First-principles data

formula	symmetry	case	functional	remark	volume per atom [A^3/atom]	experiment
PdPtSi	I4̄m2, tetragonal	-	WC	-	15.4	-
CGe₂Si₂Zr	Imm2, orthorhombic	-	PBE	-	19.1	-
AgCl₂Na	P4/nmm, tetragonal	periodic 4/4 multilayer	r2SCAN	-	21.5	-
C₂GeSi₄Sn	Pm, monoclinic	periodic 3/3 multilayer	PET-OMat-S (machine-learned potential)	-	16.9	-
CoFe₂Ni₂	Cm, monoclinic	-	MEAM (force field)	-	11.4	-
AsNb₃P₂	Imm2, orthorhombic	-	SevenNet-0 (machine-learned potential)	-	16.9	-
Se₂Sn	I4̄2d, tetragonal	-	PW91	doubtful: it relaxed to a cell whose proportions differ from the given one's by over 8%	34.4	Se2Sn (P-3m1): volume 25.73 Å³/atom (diffraction)
Ge4S2TeSe	Pm	1 + 1 superlattice	PET-MAD-S 1.6 (machine-learned potential)	doubtful: it relaxed to a cell whose proportions differ from the given one's by over 8%	23.9	-
AlGaHgS₄	P2, monoclinic	periodic 2/2 multilayer	MACE-MPA-0 (machine-learned potential)	-	23.7	-
Co₂Ge₂La	I4/mmm, tetragonal	-	PBE	-	17.3	-
AlGaPSb	Pm	2 + 2 superlattice	LDA	-	23.8	-
ZrTiMo2N4	Pmm2	1 + 1 superlattice	PET-MAD-S 1.6 (machine-learned potential)	-	10.3	-
CoMoRu₂	P6̄m2, hexagonal	-	LDA	-	13.0	-
HfN₄Pb₂Ti	Cm, monoclinic	periodic 1/1 multilayer	PBEsol	-	16.6	-
MgSO4	Cmcm	-	PBE	-	11.5	volume 11.03 Å³/atom (300 K, diffraction)
CdHgS₂Se₂Zn₂	P3m1, trigonal	periodic 2/2 multilayer	PET-OMAD-S (machine-learned potential)	-	23.6	-